When monoclinic AgAuS in P2₁/m, #11 is calculated with evGW0@r²SCAN, the calculated band gap E_g is 1.14 eV. We ran PBEsol on cubic Mg₄SnSiO₈ in F4̄3m, #216 and found that its ΔH_f is -2.59 eV per atom. When hexagonal Mo₂SnC in P6̄m2, #187 is calculated with PBEsol (remark: doubtful: two programs disagree under PBEsol), the electrical resistivity at 300 K is 45.9 μΩ-cm. When Pd3CuAu2In6 in R-3 is calculated with r²SCAN+D3(BJ)+SOC, the ΔH_f is -0.33 eV per atom. We ran vdW-DF-cx on TlCdFBr2 in P21/m (+1% biaxial strain in the (001) plane) and found that its atomic volume is 27.1 A^3/atom. When orthorhombic Cs₂CaI₃Cl in Immm, #71 is calculated with HSE06 (remark: doubtful: it includes the strain energy of another functional's geometry), the mixing enthalpy with respect to I4/mmm Cs₂CaI₄ and I4/mmm Cs₂CaCl₄ is -14.70 meV atom⁻¹. We ran LDA on tetragonal CaSnTe₂ in P4/mmm, #123 and found that its calculated minimum direct energy gap is 0.171 eV. When tetragonal WMoPt₂ in I4/mmm, #139 is calculated with r2SCAN, the electrical resistivity at 300 K is 28.9 μΩ-cm. When rhombohedral InGa₃P₃Sb in R3m, #160 is calculated with PBEsol (remark: without LO-TO splitting), the maximum zone-center phonon frequency (no LO-TO splitting) is 358 1/cm. We ran LDA on monoclinic Na₂LaBiTeS₃ in Pm, #6 and found that its calculated band gap E_g is 1.69 eV. When chalcopyrite magnesium germanium arsenide (at 2 GPa) is calculated with PBEsol, the lowest zone-center optical phonon frequency (negative if imaginary) is 56.17 1/cm. We ran HISS on Au2CrO2 in P-3m1 (-1% biaxial strain in the (0001) plane) and found that its atomic volume is 12.9 A^3/atom. Experiment gives unstrained HfO2 (monoclinic, P21/c) a smallest direct gap of 5.61 eV (powder, 300 K, diffuse reflectance). When o-hafnium oxide in Pca2₁, #29 (+1% biaxial strain in the (100) plane) is calculated with PBEsol, the calculated minimum direct energy gap is 4.546 eV. We ran PBEsol on tetragonal ScNbMoGa in P4mm, #99 and found that its elastic stiffness c13 is 88.56 GPa, its elastic stiffness c33 is 176.6 GPa, its elastic stiffness c44 is 51.58 GPa, its Poisson's ratio (Voigt–Reuss–Hill average) is 0.319, its polycrystalline longitudinal elastic wave velocity v_l is 5.280 km s⁻¹ and its v_t (polycrystal) is 2.723 km s⁻¹. We ran HSE06 on orthorhombic LaYC₄ in Cmmm, #65 and found that its atomic volume is 15.5 A^3/atom. We ran r2SCAN on rhombohedral BAl₆Sb₆As in R3m, #160 and found that its lowest zone-center optical phonon frequency (negative if imaginary) is 31.85 1/cm. We ran PBEsol on monoclinic ZrSiN₂O in Cc, #9 and found that its atomic volume is 15.3 A^3/atom. We ran r2SCAN on orthorhombic CaY₂O₄ in Cmcm, #63 and found that its atomic volume is 14.1 A^3/atom. When tetragonal V₂MoPd in P4/nmm, #129 is calculated with MACE-MPA-0 (machine-learned potential), the lowest zone-center optical phonon frequency (negative if imaginary) is 67.42 1/cm. We ran PBEsol+D3 on trigonal Al₂AsSb in P3m1, #156 (remark: doubtful: it includes the strain energy of another functional's geometry) and found that its ΔH_f is -0.23 eV per atom. When tetragonal In₂GaAsSb₂ in P4̄m2, #115 is calculated with PET-MAD-S 1.6 (machine-learned potential), the lowest zone-center optical phonon frequency (negative if imaginary) is 35.14 1/cm. We ran PBEsol on orthorhombic IrRhAl₂ in Cmme, #67 and found that its K_0 is 211 GPa. We ran SevenNet-l3i5 (machine-learned potential) on MnPtNi4 in Cmmm (-1.5% uniaxial strain along [100]) and found that its lowest zone-center optical phonon frequency (negative if imaginary) is 115.2 1/cm. When trigonal Ta₃W₂Mo in P3m1, #156 is calculated with MS0, the atomic volume is 16.4 A^3/atom. When orthorhombic Ti₂Cr in Cmcm, #63 (at 4 GPa) is calculated with HSE06, the atomic volume is 14.7 A^3/atom. When Ba2ScTiO6 in Fm-3m is calculated with HISS, the calculated band gap E_g is 0.00 eV. When tetragonal Pt₂PdCu₃ in P4/mmm, #123 is calculated with r2SCAN, the atomic volume is 13.4 A^3/atom. When cubic VRu₂Si in Fm3̄m, #225 is calculated with SevenNet-0 (machine-learned potential) (remark: not the ground state; without LO-TO splitting), the maximum zone-center phonon frequency (no LO-TO splitting) is 241 1/cm. When monoclinic MgLi₂SnSSe₃ in Cm, #8 is calculated with r2SCAN, the ΔH_f is -1.13 eV per atom. When rhombohedral VRuCoSi₃ in R3m, #160 (+1% biaxial strain in the (0001) plane) is calculated with PBEsol, the lowest zone-center optical phonon frequency (negative if imaginary) is 142.4 1/cm. When trigonal Ni₂Ga₂Sn in P3̄m1, #164 is calculated with PBEsol, the lowest zone-center optical phonon frequency (negative if imaginary) is 92.52 1/cm. We ran r2SCAN on monoclinic CdZnHg₂SeTe₃ in Cm, #8 and found that its electron effective mass is 0.03 m0.